Simulation summary

With HSE06 hybrid DFT, we obtain for LaMnPO [P4/nmm] a maximum local magnetic moment of 4.09 μB and a net magnetization of 0.00 T. In the lab, LaMnPO (P4/nmm) shows an ordered moment of 3.2 μB (ZrCuSiAs type, for Mn).

Calculations on Mg7VO8 [P4/mmm] with r²SCAN+U yield a shear modulus G of 131 GPa and an elastic modulus of 313 GPa.

With r2SCAN meta-GGA, we obtain for NiSiN2 [Pna21] a density of 4.75 g/cm3 and a cohesive energy of 5.36 eV atom⁻¹.

Calculations on a (311) slab of CuMn4GaSe8 (copper manganese gallium selenide) [F-43m] with r2SCAN meta-GGA yield a γ_surf of 0.5 J m⁻².

With r2SCAN meta-GGA, we obtain for LaMo4Sb12 [Im-3] a shear modulus G of 35 GPa and an elastic modulus of 92 GPa.

With r²SCAN+rVV10, we obtain for PdCrSe3 [R-3] a cell volume per atom of 20 Å3/atom.

Calculations on LiSrCuO2 (lithium strontium copper oxide) [C2/c] with r2SCAN meta-GGA yield a density of 4.68 g/cm3, a decomposition energy ΔEd (compound minus competing phases) of 85 meV per atom and a cohesive energy of 4.49 eV atom⁻¹.

Calculations on BaHg2(AsO4)2 [P-1] with HSE06 hybrid DFT yield a calculated min. direct gap of 2.64 eV.

Calculations on intermetallic MnZn3 [P63/mmc] with r2SCAN meta-GGA yield a cell volume per atom of 14 Å3/atom. In the lab, MnZn3 (Pm-3m) shows a volume of 14.38 Å³/atom (diffraction).

Calculations on InAlBi2 [Pccm] with r²SCAN+rVV10 yield a density of 7.70 g/cm3, a decomposition energy ΔEd (compound minus competing phases) of 69 meV per atom, a cohesive energy of 2.82 eV atom⁻¹ and a N(EF) of 0.21 per eV per atom.

With r2SCAN meta-GGA, we obtain for LaGaWO6 (lanthanum gallium tungsten oxide) [R3] a total magnetic moment per atom of 0.0 μB/atom.

With r2SCAN meta-GGA, we obtain for a (110) slab of intermetallic NbFeBe4 [F-43m] a WF of 4.5 eV.

Calculations on the (30-31) surface of MnGe [P6/mmm] with r2SCAN meta-GGA yield a WF of 4.5 eV.

With r2SCAN meta-GGA, we obtain for a (01-12) slab of MgNb2O6 (magnesium metaniobate) [P3] a γ_surf of 1.0 J m⁻².

With PBEsol+DMFT at 600 K with a fixed double counting, paramagnetic, we obtain for Fe3Si5 (iron silicide) [I4/mcm] (double counting: fixed, bands: pbesol, kelvin: 600) an Eg (DMFT, paramagnetic) of 0.0 eV, a m*/m_band (DMFT) of 1.30, a γ per formula unit (DMFT) of 11.2 mJ/(mol K²), a largest dynamically screened local magnetic moment along a single axis in the paramagnetic phase (DMFT) of 0.23 μB and a largest instantaneous local magnetic moment along one axis from DMFT of 1.63 μB.

Calculations on NbSbSe4 [P3] with r²SCAN+rVV10 (remark: the magnetic order is undecided) yield a maximum local magnetic moment of 0.53 μB, a net magnetization of 0.07 T, an absolute DOS spin polarization at EF of 53 % and a FM stabilisation energy against the most favourable competing order of 0.0 meV per magnetic atom.

Calculations on intermetallic Hf2Zr2Mo3Mn5 [R-3m] with PBEsol+DMFT at 600 K with a fixed double counting yield a magnetic-ion share of the DMFT DOS at the gap edge where that share is smaller (0 if gapless or if a wide band sets the gap) of 0.00 %.

Calculations on CuBe4Zn3P5 (copper beryllium zinc phosphide) [Imm2] with HSE06 hybrid DFT yield a calculated band gap Eg of 1.0 eV.

With r²SCANh, we obtain for GaTi4SbO12 [P2/m] a total magnetic moment per atom of 0.0 μB/atom.

With HSE06 hybrid DFT, we obtain for NaFeO2 [P41212] a cell volume per atom of 14 Å3/atom. Experimentally, NaFeO2 (Pna21) has a volume of 13.60 Å³/atom (diffraction).

With r²SCAN+rVV10, we obtain for Al2AsSe5 [P21/c] (no spin) an E_f of -0.5 eV atom⁻¹.

Calculations on Al5Sb4P [I4/mmm] with r²SCAN+rVV10 yield a density of 4.94 g/cm3, a decomposition energy ΔEd (compound minus competing phases) of 340 meV per atom, a cohesive energy of 3.34 eV atom⁻¹ and a N(EF) of 0.49 per eV per atom.

With r²SCAN+rVV10, we obtain for a (0001) slab of Tl2In2Se3 (thallium indium selenide) [P-62m] a VBM depth below vacuum of 3.7 eV.

With r²SCAN+rVV10, we obtain for NiS2 (nickel disulphide) [P-3m1] a total magnetic moment per atom of 0.0 μB/atom.